- CuInO2 (P3m1), on the lattice of CuGaO2: DFT (PBEsol) DOS within ~0.2 eV of E$_F$ 0.430 states/eV per atom, average v$_F$ 2.146 10⁵ m/s
- trigonal ScInAlN$_3$ (No. 156), (10$\bar{1}$0) in-plane biaxial strain of -1.5%: DFT-LDA (remark: doubtful) strain energy 7.294 meV per atom
- monoclinic TaWS$_4$ (No. 10): rev-vdW-DF2 DOS within ~0.2 eV of E$_F$ 0.519 states/eV per atom
- ReSeTe, freestanding sheet: DFT (r2SCAN) DOS within ~0.2 eV of E$_F$ 0.762 states/eV per atom
- trigonal Cd$_2$HgS$_3$ (No. 156): DFT (PBE) atomic volume 26.4 Å3/atom
- In2AlNSb2 (P3m1): PBE+D4 wavenumber of the lowest-lying optical phonon at the Brillouin zone centre (negative if imaginary) 25.45 cm⁻¹
- hexagonal Sc$_2$Pb (No. 194): AM05 DOS within ~0.2 eV of E$_F$ 1.625 states/eV per atom
- violarite (FeNi2S4) (Fd-3m), +1.5% biaxial strain in the (111) plane: CHGNet 0.3.0 (machine-learned potential) atomic volume 14.9 Å3/atom; vs experiment: unstrained FeNi2S4 (Fd-3m): volume = 15.14 Å³/atom (diffraction)
- orthorhombic HfNbTi$_2$O$_8$ (No. 65): DFT (PBEsol) magnetic moment per atom 0.06 μB per atom
- orthorhombic GeSi$_2$O$_6$ (No. 21), uniaxially strained by +3% along [001]: SCAN calculated bandgap 5.09 eV
- monoclinic ordered CoNiGe$_{0.75}$Si$_{1.25}$ (No. 6): DFT (PBEsol) atomic volume 12.1 Å3/atom
- tetragonal lithium aluminium oxide (No. 92), (001) in-plane biaxial strain of +1.6%: PBE0@PBE calculated smallest direct gap 7.081 eV
- HfSiO4 (P-3m1), at 1 GPa: DFT (PBEsol) atomic volume 22.1 Å3/atom; vs experiment: HfSiO4 (I41/amd) at ambient pressure: volume = 10.73 Å³/atom (diffraction)
- tetragonal La$_2$YAl$_3$O$_9$ (No. 123), (001) in-plane biaxial strain of +0.75%: DFT (PBE) atomic volume 10.9 Å3/atom
- Hf3S5Se, sheet, -0.75% biaxial strain in its plane: RPBE ionization potential 6.18 eV
- trigonal Y$_3$Sc$_2$GaN$_6$ (No. 156): hybrid DFT (HSE06) calculated smallest direct gap 1.915 eV
- CoAgCu3 (I4mm): PET-OMat-S (machine-learned potential) atomic volume 12.9 Å3/atom
- Na3LiI4 (P-43m): DFT (PBE) ΔH$_f$ -1.32 eV atom⁻¹
- Zr4CrN5 (I4/m): SevenNet-l3i5 (machine-learned potential) B$_0$ 212 GPa
- monoclinic ordered Ge$_{0.3}$Si$_{0.7}$ (No. 8): DFT (r2SCAN) reciprocal of the direction-averaged inverse hole effective mass 0.179 m0
- trigonal ScGe$_2$BiSe$_5$ (No. 156), (0001) in-plane biaxial strain of -1%: rev-vdW-DF2 calculated bandgap 0.00 eV
- monoclinic VSnS$_4$ (No. 10), (100) in-plane biaxial strain of -3%: PBE+D3(BJ) DOS within ~0.2 eV of E$_F$ 0.453 states/eV per atom, degree of spin polarisation around E$_F$ 63.45 %, maximum site-projected spin moment 0.787 Bohr magnetons, strain energy 17.86 meV per atom, average in-plane normal stress (+ tensile, − compressive) -4.821 GPa
- cubic ceric oxide, uniaxially strained by +3% along [111]: PET-OMat-S (machine-learned potential) atomic volume 13.7 Å3/atom; vs experiment: unstrained CeO2 (Fm-3m): volume = 13.20 Å³/atom (diffraction)
- trigonal Ta$_2$NbCo$_9$ (No. 164): DFT (PBE) atomic volume 12.0 Å3/atom